Formula & Space group & Case & Method & Remark & Result & experimental value \\
\hline
CH4 & C2/c & - & HISS & - & computed direct gap E_g,dir 10.20 eV & - \\
monoclinic Ag2HgGeS2Te2 & C2 & - & r2SCANh & - & computed direct gap E_g,dir 0.748 eV & - \\
tetragonal B2NP & P-4m2 & at 4 GPa & DD-RSH-CAM & - & computed direct gap E_g,dir 2.204 eV & - \\
monoclinic Zn4Se3Te & Cm & - & DFT-PBEsol & - & computed direct gap E_g,dir 0.825 eV & - \\
trigonal MgZn2SeTe2 & P3m1 & +3.6% uniaxial strain along [0001], other dimensions held & DFT (LDA) & - & computed direct gap E_g,dir 0.337 eV & - \\
orthorhombic Ga3Al2AsSb4 & Imm2 & +1.5% uniaxial strain along [010], other dimensions held & DFT-HSE06 & - & computed direct gap E_g,dir 0.867 eV; elastic strain energy 2.111 meV atom⁻¹; uniaxial stress σ (positive in tension) 1.599 GPa & - \\
orthorhombic Pb2TiSe2S2 & Fmm2 & - & HISS & - & computed direct gap E_g,dir 2.276 eV; hole effective mass (harmonic mean over directions) 0.323 mₑ & - \\
rhombohedral intermetallic Ba3Bi2 & R-3 & - & DFT-HSE06 & - & computed direct gap E_g,dir 0.270 eV & - \\
CaTiF6 & Fm-3m & - & DFT (LDA) & - & computed direct gap E_g,dir 4.961 eV & - \\
Ba2MgBi2 & Cmc21 & - & DFT-PBEsol & - & computed direct gap E_g,dir 0.494 eV & - \\
rhombohedral KGeP & R3m & - & DFT-HSE06 & - & computed direct gap E_g,dir 1.770 eV & - \\
rhombohedral BeZn4S4Te & R3m & -2.4% uniaxial strain along [11-20] & HISS & - & computed direct gap E_g,dir 1.371 eV; elastic strain energy 3.637 meV atom⁻¹; uniaxial stress σ (positive in tension) -2.433 GPa & - \\
orthorhombic chromium silicide CrSi2 & Fddd & +2% biaxial strain in the (001) plane & DFT-HSE06 & - & computed direct gap E_g,dir 1.094 eV; elastic strain energy 9.691 meV atom⁻¹; mean in-plane stress σ_∥ (positive = tensile) 6.433 GPa & unstrained CrSi2 (P6222): smallest direct gap = 0.67 eV (optical absorption) \\
tetragonal magnesium hafnium nitride MgHfN2 & I41/amd & +3.6% uniaxial strain along [100] & revTPSS & - & computed direct gap E_g,dir 0.668 eV & - \\
tetragonal Bi2OS2 & P4/nmm & - & DSH+SOC & - & computed direct gap E_g,dir 0.558 eV & optical gap = 0.99 eV (from a Tauc plot that assumes a direct transition, at an unstated temperature, by diffuse reflectance, on a powder) \\
AsNO & I212121 & - & DFT (LDA) & - & computed direct gap E_g,dir 2.968 eV & - \\
Cu3AsS4 & P-43m & - & HSE12 & doubtful & computed direct gap E_g,dir 1.302 eV & Cu3AsS4 (Pmn21): smallest direct gap = 1.44 eV (optical and photocurrent spectra) \\
tetragonal yttrium tin molybdenum oxide Y2SnMoO8 & I-4 & - & r2SCAN-L & - & computed direct gap E_g,dir 2.564 eV & - \\
Ba2InO3F & P4/nmm & - & HSEsol & - & computed direct gap E_g,dir 4.622 eV & - \\
orthorhombic indium gallium aluminum phosphide InGa3Al2P6 & C222 & - & DFT-r2SCAN & - & computed direct gap E_g,dir 1.984 eV & - \\
rhombohedral MgZn4S4Se & R3m & +2% biaxial strain in the (0001) plane & DFT-HSE06 & - & computed direct gap E_g,dir 2.756 eV & - \\
tetragonal PoAlGaTe4 & I-4 & - & DFT-r2SCAN & - & computed direct gap E_g,dir 1.844 eV & - \\
rhombohedral Cd3Zn2Se2Te3 & R3m & - & DFT-HSE06 & - & computed direct gap E_g,dir 1.046 eV & - \\
CdZn4SeTe4 & R3m & -2.4% biaxial strain in the (10-10) plane & HISS & - & computed direct gap E_g,dir 1.559 eV; elastic strain energy 10.07 meV atom⁻¹; mean in-plane stress σ_∥ (positive = tensile) -2.397 GPa & - \\